First-principles data

Compound  Symmetry  Case  Theory  Remark  Result  measured
Ti2Ru3Al intermetallic  P4/mmm, tetragonal  -  DFT-r2SCAN  -  lattice parameter a 3.047 Å; cell length c 9.065 Å; density ρ 8.402 g/cc; mean nearest-neighbor separation 2.620 Å; shortest Al nearest-neighbour distance 2.626 Å; longest Al bond length in the first coordination shell 2.626 Å  -
barium gold tin telluride (BaAu2SnTe4)  I222, orthorhombic  -  GAM  doubtful: it relaxed to a cell whose proportions differ from the given one's by over 8%  V/N 40 A^3/atom  -
CsK2AsO4  I-42m, tetragonal  -  DFT (LDA)  -  V/N 19 A^3/atom  -
sodium strontium lead bromide (Na2SrPbBr6)  R3, rhombohedral  -  DFT-HSE06  -  min. optical phonon freq. at Γ (imag. as negative) 45.42 cm⁻¹  -
TeO2  C2/c  -  r2SCAN+D3(BJ)  without LO-TO splitting  ω_max(Γ) 704 cm⁻¹  TeO2 (alpha-TeO2 tetragonal, P41212): highest zone-centre phonon = 784 cm⁻¹ (single crystal, polarized Raman)
Mg3Cd3Se2Te4  P3m1  -1% biaxial strain in the (0001) plane  DFT-HSE06  -  calculated energy gap 1.7 eV  -
Zn2PN3  Cmc21, orthorhombic  uniaxial strain ∥ [100]: +1%  DFT-r2SCAN  -  static dielectric constant κ 11  -
ordered MgSe0.125Te0.875  P3m1, trigonal  -  PET-OMat-S (machine-learned potential)  -  min. optical phonon freq. at Γ (imag. as negative) 18.31 cm⁻¹  -
ordered Hf0.5Ti0.5S2  C2/c, monoclinic  -  DFT-r2SCAN  doubtful  electron effective mass 0.67 m_0  -
Ca3BeN2O  P4/mmm, tetragonal  -  DFT-PBEsol  -  hole effective mass (harmonic mean over directions) 0.697 m_0  -
Rb2Li2CaZnSe4  C222, orthorhombic  -  r2SCAN+D3(BJ)-ATM  -  V/N 27 A^3/atom  -
Ti2HfGa5 intermetallic  I4mm, tetragonal  -  PBEsol+DMFT  -  calculated energy gap 0.0 eV  -
copper indium gallium oxide (Cu2InGaO4)  P-6m2, hexagonal  -  PET-MAD-S 1.6 (machine-learned potential)  without LO-TO splitting  ω_max(Γ) 730 cm⁻¹  -
cadmium zinc telluride (Cd4Zn3Te7)  R3m, rhombohedral  -  DFT-r2SCAN  -  min. optical phonon freq. at Γ (imag. as negative) 18.29 cm⁻¹; lattice thermal conductivity (κxx + κyy + κzz)/3 at 300 K 3.862 W m⁻¹ K⁻¹; κL (⊥ c, 300 K) 4.148 W m⁻¹ K⁻¹; lattice thermal conductivity in the c direction at 300 K 3.290 W m⁻¹ K⁻¹; directionally averaged lattice thermal conductivity at 300 K without isotope scattering 3.929 W m⁻¹ K⁻¹  -
Hf4N2AsTe  P-6m2, hexagonal  -  r2SCAN+D3(BJ)  -  D(E) averaged from about 0.2 eV below to about 0.2 eV above EF 0.367 states/eV per atom  -
Hf3Co4Zn intermetallic  R-3m, rhombohedral  -  DFT-r2SCAN  -  total magnetic moment per atom 0.3 Bohr magnetons per atom  -
HfScInAl intermetallic  I4/mmm, tetragonal  -  DFT-PBEsol  -  elastic modulus C33 141.2 GPa; elastic modulus C44 76.28 GPa; Poisson's ratio (Voigt–Reuss–Hill average) 0.275; polycrystalline P-wave velocity 4.570 km s⁻¹; transverse wave speed cT in a polycrystalline solid 2.546 km s⁻¹; Debye temperature from elastic constants 312.1 K  -
strontium niobium oxide (SrNb2O6)  C2/m, monoclinic  -  DFT-HSE06  -  calculated energy gap 5.2 eV  SrNb2O6 (P21/c): band gap = 4.18 eV (powder, UV-vis diffuse reflectance absorption edge)
2H-MoTe2  -  uniaxial strain ∥ [0001]: -1%  r2SCAN+rVV10  -  strain energy 0.430 meV/atom; uniaxial stress (tension positive) -0.455 GPa  -
ZnGeN2  R-3m, rhombohedral  -  DFT-HSE06  -  V/N 9 A^3/atom  ZnGeN2 (Pna21): volume = 11.40 Å³/atom (diffraction)
Au2Cu intermetallic  I4/mmm, tetragonal  -  DFT-PBEsol  -  min. optical phonon freq. at Γ (imag. as negative) 76.84 cm⁻¹; ab-plane electron-phonon resistivity at 300 K 2.976 micro-ohm cm; phonon-limited electrical resistivity ρc at 300 K 3.141 micro-ohm cm; λep 0.186; electron MFP at 300 K 29.27 nm  -
Mo5IrAl2 intermetallic  P-4m2, tetragonal  -  SevenNet-0 (machine-learned potential)  -  min. optical phonon freq. at Γ (imag. as negative) 84.05 cm⁻¹  -
lithium thallium rhodium oxide (Li2TlRhO4)  P2/m, monoclinic  -  DFT-HSE06  -  V/N 11 A^3/atom  -
SrRuGa3  I4mm  -  DFT-PBEsol  -  bulk resistivity at room temperature 36 micro-ohm cm  -